First-principles data

When AlGaN2 [P3m1, trigonal] ((0001)-plane biaxial strain: +3%) is calculated with HSE06@PBE, the computed energy gap is 3.71 eV.
We ran AM05 on Hf5Ge3 [P63/mcm, hexagonal] (-1.5% (10-10) biaxial strain, out-of-plane dimension fixed) and found that its computed energy gap is 0.00 eV. When unstrained Hf5Ge3 (P63/mcm) is measured, the band gap is 0 eV (metallic, no gap).
When yttrium orthoaluminate [R-3c, rhombohedral] (+2.25% (0001) biaxial strain, out-of-plane dimension fixed) is calculated with DFT (PBE), the computed energy gap is 4.86 eV.
When PbSnSe2 [R-3m, rhombohedral] is calculated with DFT (r2SCAN) (remark: doubtful: the gap is so narrow that the bands may be crossed or inverted), the computed energy gap is 0.10 eV.
When AgRb2AsO4 [P21/m, monoclinic] is calculated with HSE06@PBE, the computed energy gap is 3.19 eV.
We ran GW (G0W0@PBE) on tetragonal lead titanate [P4mm, tetragonal] and found that its computed energy gap is 3.55 eV.
When PtSn2S5Se [Cm, monoclinic] is calculated with HSE06@PBE, the computed energy gap is 1.41 eV.
When In3AlO6 [R3, rhombohedral] ((0001)-plane biaxial strain: +1.6%) is calculated with HSE03, the computed energy gap is 2.70 eV.
When ilmenite-type NiMnO3 [R-3, rhombohedral] (-2.4% (11-20) biaxial strain, out-of-plane dimension fixed) is calculated with DFT (PBEsol), the computed energy gap is 0.66 eV. When NiMnO3 (rhombohedral, R-3) is measured, the band gap is 2.2 eV (nanostructure, UV-visible absorption).
We ran LDA (VWN) on a sheet of SnMgO2 and found that its computed energy gap is 2.56 eV.
When zinc-blende aluminum phosphide is calculated with HSE06@PBE, the computed energy gap is 2.31 eV. In experiments on it, the band gap is 2.5 eV.
We ran HSE06@PBE on platinum disulfide [P63mc, hexagonal] (at the lattice parameters of SnS2) and found that its computed energy gap is 1.72 eV. When unstrained PtS2 (P-3m1) is measured, the band gap is 0.95 eV.
When L10 CoPt [P4/mmm] (at 4.5 GPa) is calculated with DFT (PBEsol), the computed energy gap is 0.00 eV. Experimentally, CoPt (phase not stated) at ambient pressure has a band gap of 0 eV (metallic, no gap).
When tantalum trialuminide [P4/mmm, tetragonal] is calculated with WC, the computed energy gap is 0.00 eV. Experimentally, TaAl3 (I4/mmm) has a band gap of 0 eV (metallic, no gap).
When Na2S3 [Cmc21] is calculated with r2SCANh, the computed energy gap is 2.16 eV.
When Cd3SrF8 [Pm-3m, cubic] (under 8 GPa pressure) is calculated with HSE06@PBE, the computed energy gap is 5.82 eV.
When ZrHf3Se8 [P2/m, monoclinic] ((100)-plane biaxial strain: -0.75%) is calculated with HSE06@PBE (remark: doubtful: the step to a band edge, which was taken from another method's bands, may not hold here), the computed energy gap is 0.84 eV.
When α-quartz SiO2 [P3121] (+2.4% biaxial strain in the (0001) plane) is calculated with DFT (PBEsol), the computed energy gap is 5.58 eV. As measured, unstrained SiO2 (quartz, P3121) has a band gap of 9.0 eV (approximate).
We ran r2SCAN+rVV10 on Ti3TaSi2Ge2 [Pmmm, orthorhombic] (+4.5% [010] uniaxial strain) and found that its computed energy gap is 0.00 eV.
We ran DFT (r2SCAN) on HfSiS [P4/nmm] and found that its computed energy gap is 0.00 eV. Measurements on HfSiS (P4/nmm) find a band gap of 0 eV (PbFCl-type tetragonal, metallic, no gap).
When a freestanding sheet of WSSe is calculated with HSEsol, the computed energy gap is 2.38 eV.
When ZrTiSi4 [Amm2] (+2.4% biaxial strain in the (001) plane) is calculated with DFT (PBEsol), the computed energy gap is 0.00 eV.
We ran PBE+D3(BJ) on InBPAs [R3m, rhombohedral] (under 5 GPa pressure) and found that its computed energy gap is 0.00 eV.
When cubic germanium telluride is calculated with DFT (PBEsol) (remark: doubtful: the gap is so narrow that the bands may be crossed or inverted), the computed energy gap is 0.10 eV. Measurements on GeTe (amorphous) find an optical gap of 0.52 eV (298 K, photon energy where absorption coefficient is 100 cm-1).